Simulation summary

Crystal  Space group  Functional  E$_{form}$ [eV atom⁻¹]  experimental value
Fe2 Mn1 Sb2 Ti1  P$\bar{4}$m2  GGA-PBE  -0.17  -
KFeO2  P212121  r2SCAN+U  -1.80  KFeO2 (Pbca): formation enthalpy -691 kJ/mol (298 K, thermochemical tables)